{"compound": "Ti2InN MAX phase(10-10) surface", "system": "slab: large", "method": "the study of adsorption in BEEF-vdW (on RPBE's structures)", "σ(E_ads) of OH from the BEEF-vdW ensemble [eV]": 0.30}
{"compound": "B1 ScN", "method": "r2SCAN meta-GGA", "ΔH_f [eV/atom]": -2.2, "lab value": "formation enthalpy -1.474 eV/atom (single crystal, 298 K)"}
{"compound": "Al1 Ge1 Pd5(100) surface", "space_group": "P4/mmm, tetragonal", "method": "r2SCAN meta-GGA", "non-dissociative H2S adsorption energy with the r2SCAN functional [eV]": -0.75}
{"compound": "Ca1 Li1 N1", "space_group": "Pnma, orthorhombic", "method": "r2SCAN+rVV10", "volume [Å3/atom]": 14}
{"compound": "monoclinic ZrO2", "space_group": "P21/c", "system": "Ca on Zr's site", "method": "r2SCAN, against HSE06's band edges", "donor level below the CBM [eV]": 4.58, "energy of the defect's acceptor level (E_VBM = 0) [eV]": 1.17, "distance of the deepest charge transition level from the closer band edge [eV]": 1.17}
{"compound": "Ge1 S2", "space_group": "I-42d, tetragonal", "system": "start: r²SCAN", "method": "G₀W₀@r2SCAN", "minimum direct G0W0 band gap (r2SCAN starting point) [eV]": 4.27, "E_g,dir − E_g (G0W0 on r2SCAN) [eV]": 0.04}
{"compound": "double perovskite Ca3WO6", "method": "HSE06 hybrid DFT", "volume [Å3/atom]": 13, "lab value": "volume 12.91 Å³/atom (diffraction)"}
{"compound": "Hg2 Se4 Sn1", "space_group": "I-4, tetragonal", "method": "G0W0 with spin-orbit coupling", "calculated energy gap [eV]": 1.0}
{"compound": "Cu1 Nb6 Pt1", "space_group": "Pm-3, cubic", "method": "DFT (PBEsol)", "bulk modulus K [GPa]": 205}
{"compound": "Th5NiBi3", "space_group": "P63/mcm", "system": "(0001) surface, no spin", "method": "r2SCAN meta-GGA", "surface formation energy [J/m²]": 1.1}
{"compound": "Mn2 Ni1 S4", "space_group": "Fd-3m, cubic", "method": "r2SCAN meta-GGA", "volume [Å3/atom]": 17}
{"compound": "eulytine (Bi4Si3O12)", "method": "DD-r2SCANH with spin-orbit coupling", "DD-r²SCANH E_g(min. direct) − E_g(fundamental) [eV]": 0.07}
{"compound": "Hf2TiN2", "space_group": "P63mc", "method": "r2SCAN meta-GGA", "rigidity modulus [GPa]": 110, "modulus of elasticity [GPa]": 281}
{"compound": "Hg1 Mg2 Se4 Zn1", "space_group": "I-42m, tetragonal", "method": "r2SCAN+rVV10", "Wulff shape elongation": 1, "flatness of the Wulff construction": 1.01, "relative area of the most exposed facet family in the Wulff construction [%]": 65, "area-weighted mean surface energy from the Wulff construction [J/m²]": 0.52, "E_f of a 5 nm nanoparticle [eV/atom]": -0.868, "Wadell sphericity of the Wulff polyhedron": 0.91}
{"compound": "Bi1 In2 Te3(103) surface", "space_group": "Immm, orthorhombic", "method": "r2SCAN meta-GGA", "WF [eV]": 4.3}
{"compound": "PbBr4", "space_group": "P21/c", "method": "r2SCAN+rVV10", "bulk modulus K [GPa]": 9}
{"compound": "Li2 O7 Sr1 Ta2", "space_group": "Cmcm, orthorhombic", "method": "r2SCAN meta-GGA", "calculated density [g cm⁻³]": 6.78, "signed distance to the hull of all other phases (positive above) [meV per atom]": -4, "cohesive energy E_c [eV/atom]": 6.42}
{"compound": "C4 Mo1 Ta4(001) surface", "space_group": "I4/m, tetragonal", "method": "RPBE", "oxygen adsorption energy calculated with the RPBE functional [eV]": -0.875}
{"compound": "AgGaTeS", "space_group": "Cc", "system": "Sb on S's site", "method": "r2SCAN+rVV10, against HSE06's band edges", "donor level below the CBM [eV]": 1.43, "energy of the defect's acceptor level (E_VBM = 0) [eV]": 0.83, "distance of the deepest charge transition level from the closer band edge [eV]": 0.80}
{"compound": "Hg3 Mg8 S12 Zr1", "space_group": "P1, triclinic", "method": "HSE06 hybrid DFT", "calculated energy gap [eV]": 1.5}
{"compound": "O4 Sn1 Zr1", "space_group": "Cmmm, orthorhombic", "method": "r2SCAN meta-GGA", "calculated density [g cm⁻³]": 6.06, "signed distance to the hull of all other phases (positive above) [meV per atom]": 41, "cohesive energy E_c [eV/atom]": 6.15}
{"compound": "Ba2 Hf1 Li2 S5", "space_group": "C2/m, monoclinic", "method": "DD-r2SCANH with spin-orbit coupling", "DD-r²SCANH E_g(min. direct) − E_g(fundamental) [eV]": 0.34}
{"compound": "Mo2C", "space_group": "Pbcn", "system": "(111) surface", "method": "r2SCAN meta-GGA", "r²SCAN adsorption energy of O [eV]": -1.90, "r²SCAN adsorption energy of C [eV]": 0.73, "E_ads(C) − E_ads(O) (r2SCAN) [eV]": 2.63}
{"compound": "La1 Lu23 O48 Sr12", "space_group": "Cm, monoclinic", "method": "HSE06 hybrid DFT", "calculated fundamental gap including spin–orbit effects [eV]": 4.64}
{"compound": "NaSr3TaO6", "space_group": "R-3c", "method": "r2SCAN meta-GGA", "volume [Å3/atom]": 15}
{"compound": "calcite-type InBO3", "space_group": "R-3c", "method": "G0W0 with the Bethe-Salpeter equation (from r2SCAN)", "lowest zero-momentum exciton energy E_X (G0W0/BSE) [eV]": 5.60, "calculated binding energy of the exciton associated with the optical gap [eV]": 0.44}
{"compound": "Cu15 Si4(111) surface", "space_group": "I-43d, cubic", "method": "r2SCAN meta-GGA", "non-dissociative NH3 adsorption energy with the r2SCAN functional [eV]": -1.10}
{"compound": "cubic Laves phase SrPd2(111) surface", "method": "r2SCAN meta-GGA", "surface formation energy [J/m²]": 1.0}
{"compound": "Zn2NCl", "space_group": "Pna21", "method": "an optimally tuned hybrid with spin-orbit coupling", "calculated energy gap [eV]": 4.1, "lab value": "band gap 3.21 eV"}
{"compound": "Sb4 Sr3(100) surface", "space_group": "Fdd2, orthorhombic", "method": "r2SCAN+rVV10", "remark": "perhaps lowered by a distortion", "surface formation energy [J/m²]": 0.6}
{"compound": "C1 Mn3 Zn1(100) surface", "space_group": "Pm-3m, cubic", "method": "r2SCAN meta-GGA", "surface formation energy [J/m²]": 1.7}
{"compound": "Cd7Zn8SnSe8S8", "space_group": "P1", "method": "r2SCAN meta-GGA", "ΔH_f [eV/atom]": -0.7}